DFT results

PBEsol gives Ni3Au in P63/mmc a ΔHf of 0.10 eV per atom. LDA gives rock salt indium arsenide in Fm3̄m, No. 225 a ΔHf of -0.08 eV per atom. Experimentally, InAs (F-43m) has a formation enthalpy of -58.6 kJ/mol (298 K). MACE-MPA-0 (machine-learned potential) gives ZrCr₂SiC₄ in P3m1, No. 156 a ΔHf of 0.22 eV per atom. PET-OMat-S (machine-learned potential) predicts that intermetallic NaBaCdBi in P4/nmm, No. 129 has a ΔHf of -0.38 eV per atom. RPA@r2SCAN predicts that rutile-type palladium(II) fluoride (starting from the rutile prototype) has a ΔHf of -1.05 eV per atom. In the lab, it shows a formation enthalpy of -495 kJ/mol (at 298 K, by solution calorimetry). r2SCAN+D3(BJ)+SOC gives W₂ReS₃Se₃ in Cm, No. 8 (remark: doubtful: it includes the strain energy of another functional's geometry) a ΔHf of -0.60 eV per atom. GAM gives MnCo4Ge6 in I-42m a ΔHf of -0.07 eV per atom. HSE06 gives ZrSi2 in P6222 a ΔHf of -0.55 eV per atom. As measured, ZrSi2 (C49, Cmcm) has a formation enthalpy of -159 kJ/mol, or -0.549 eV/atom (298 K). TM gives Sr3CaO4 in Pm-3m a ΔHf of -2.86 eV per atom. r2SCAN+rVV10 predicts that germanium diselenide in Pa3̄, No. 205 has a ΔHf of -0.05 eV per atom. In experiments on GeSe2 (phase not stated), the formation enthalpy is -93.2 kJ/mol (298.15 K). PBEsol predicts that the chromium tantalum tungsten nitride Cr₂TaWN₄ in P3, No. 143 has a ΔHf of -0.60 eV per atom. WC gives intermetallic Fe₂ZnAl in I4/mmm, No. 139 (ferromagnetic) (remark: doubtful: it includes the strain energy of another functional's geometry) a ΔHf of -0.14 eV per atom.